{"formula": "Cu2GeS2Se", "sg": "Imm2", "case": "(010) surface, 16.8 Å film", "xc": "HSE06", "calculated minimum vertical band gap [eV]": 0.795}
{"formula": "SrYAuSe3(010) surface", "sg": "P2_1/m", "case": "slab thickness = 8.2 Å", "xc": "PBEsol", "calculated minimum vertical band gap [eV]": 1.835}
{"formula": "RbIn4I5", "case": "(100) surface slab, ≈11-Å-thick layer, film plane {310} in the underlying cubic frame", "xc": "mTASK", "calculated minimum vertical band gap [eV]": 3.434}
{"formula": "ordered GaTe0.5Se0.5", "sg": "Pnma", "case": "two-dimensional crystal, 2 monolayers", "xc": "HISS+SOC", "calculated minimum vertical band gap [eV]": 2.128, "experimental value": "GaTe0.5Se0.5 (alloy, monoclinic, C2/m): band gap 1.8 eV (nanostructure, photoluminescence)"}
{"formula": "ceria (CeO2)", "case": "(111) facet, slab thickness = 15.6 Å", "xc": "LDA (VWN)", "calculated minimum vertical band gap [eV]": 2.013, "experimental value": "bulk CeO2 (fluorite, Fm-3m): smallest direct gap 3.37 eV (powder, diffuse reflectance)"}
{"formula": "cesium calcium bromide(100) surface", "sg": "Cmcm", "case": "slab thickness = 8.6 Å", "xc": "HSE12s", "calculated minimum vertical band gap [eV]": 4.562}
{"formula": "MgY2GeO6(11-20) surface", "sg": "R-3", "case": "slab thickness = 10.8 Å", "xc": "HISS", "calculated minimum vertical band gap [eV]": 5.876}
{"formula": "Ti2FePtSb2(110) surface", "sg": "I-42d", "case": "slab thickness = 4.3 Å", "xc": "r2SCAN+rVV10", "calculated minimum vertical band gap [eV]": 0.280}
{"formula": "Ti2Fe3Sb2", "sg": "R3m", "case": "(11-20) surface, 10.4 Å film", "xc": "TASK", "remark": "doubtful: the gap is so narrow that the bands may be crossed or inverted", "calculated minimum vertical band gap [eV]": 0.225}
{"formula": "Ca3N2", "sg": "P-3m1", "case": "(10-11) surface, 17.8 Å film", "xc": "HSE06", "calculated minimum vertical band gap [eV]": 1.746, "experimental value": "bulk Ca3N2 (α, anti-bixbyite, Ia-3): band gap 1.55 eV"}
{"formula": "PbSn2SSe2(110) surface", "sg": "I4/mmm", "case": "slab thickness = 8.9 Å", "xc": "PBEsol", "calculated minimum vertical band gap [eV]": 0.324}
{"formula": "SiP", "sg": "R-3m", "xc": "HISS", "calculated minimum vertical band gap [eV]": 3.179, "experimental value": "SiP (Cmc21): band gap 1.71 eV"}